La2Ni2In [P4/mbm] was studied in r²SCAN (remark: metallic, and in good metals electrons carry most of the heat), where its electronic thermal conductivity κe at room temperature estimated using the Wiedemann-Franz law equals 11 W/m·K, its B/G ratio equals 2.46, its longitudinal wave speed cL equals 3.70 km/s, its shear wave velocity equals 1.90 km/s, its average acoustic velocity equals 2.13 km/s, its TD equals 224 K and its κ_min equals 0.52 W/m·K. Experiment gives La2Ni2In (P4/mbm) a Debye temperature of 226 K (tetragonal Mo2FeB2 type, single crystal, calorimetric, specific heat). Within r²SCAN, LiAcNpO5 [C2/c] is found to have a net spin moment of 0.00 μB/atom. ordered Mg0.5Hg0.5Te [#156] was studied in r2SCAN+rVV10, where its calculated E_gap equals 0.64 eV. Cs2NaBiCl6 [#148] was studied in r2SCAN with spin–orbit coupling, where its SOC-induced valence-band spin splitting equals 0.00 meV, its coefficient α of the SOC-induced valence-band spin splitting equals 0.00 eV Å, its conduction-band spin splitting Δc equals 0.00 meV and its k-linear conduction-band spin-splitting coefficient equals 0.00 eV Å.